Mo5TaTi in Fmm2 | MACE-MPA-0 (machine-learned potential) (remark: without LO-TO splitting) | highest Γ-point phonon frequency: 230 cm^-1
Pt3CuRh in I4mm | PET-OMat-S (machine-learned potential) (remark: without LO-TO splitting) | highest Γ-point phonon frequency: 189 cm^-1
O3-CrLiO2 | GGA-PBEsol (remark: not the ground state; without LO-TO splitting) | highest Γ-point phonon frequency: 566 cm^-1 [lab value: highest zone-centre phonon 589 cm⁻¹ (powder, Raman scattering at ambient conditions)]
ZrTi2Mo in P4/mmm | PET-MAD-S 1.6 (machine-learned potential) (remark: without LO-TO splitting) | highest Γ-point phonon frequency: 284 cm^-1